Simulation summary

Mg8Pt2In (C2/m) by r2SCAN -> field gradient Vzz (Pt) 7.02 ×10²¹ V/m², field gradient's asymmetry (Pt) 0.27
Sr2Au2Zn3 (C2/m) by r2SCAN -> field gradient Vzz (Au) 21.3 ×10²¹ V/m², field gradient's asymmetry (Au) 0.29
NiAuSb2 (P-3m1), 197Au Mössbauer spectrum by r2SCAN -> quadrupole splitting (Au) -1.69 mm/s, field gradient Vzz (Au) -16.0 ×10²¹ V/m², field gradient's asymmetry (Au) 0.00
Cr4AlB6 (Cmmm), neutral Al vacancy, Al-rich by r2SCAN (remark: ends as Cr on Al's site, 4.2 Å from a vacancy of Cr) -> formation energy 2.2 eV
CaV2Ir2 (I4/mmm) by r2SCAN + spin-orbit coupling -> orbital moments (spins along c, V) -0.024 μB, orbital moments (spins along a, V) -0.017 μB
Mn3Si (I4/mmm) by r2SCAN -> Curie Weiss temperature -221 K
GeSi2As3 (C2/m), Se on As's site, site 4i at 0.04 0 0.33 by DD-RSH-CAM -> transition level above valence band (+1/0) 1.18 eV, transition level below conduction band (+1/0) 0.11 eV, transition level above valence band (0/-1) 1.23 eV, transition level below conduction band (0/-1) 0.06 eV
FeV2O4 (Fd-3m) by r2SCANh -> calculated band gap 1.2 eV
MgAu2F12 (C2/c), 197Au Mössbauer spectrum by r2SCAN -> quadrupole splitting (Au) -0.33 mm/s, field gradient Vzz (Au) -3.03 ×10²¹ V/m², field gradient's asymmetry (Au) 0.29
kesterite-type Cu2ZnGeTe4, Ge antisite on the Zn site by HSE06 (remark: further charges may be stable) -> transition level above valence band (+2/+1) 0.18 eV, transition level below conduction band (+2/+1) 0.37 eV, transition level above valence band (+1/0) 0.46 eV, transition level below conduction band (+1/0) 0.09 eV
Co5Si (C2/m) by r2SCAN + spin-orbit coupling -> orbital moments (spins along [1 0 −4], Si) -0.002 μB
cubic LiI by PBEsol (remark: without LO-TO splitting) -> highest zone-center phonon frequency 158 cm-1; vs expt.: LiI (Fm-3m): highest zone-centre phonon 144 cm⁻¹ (film, far-infrared transmission)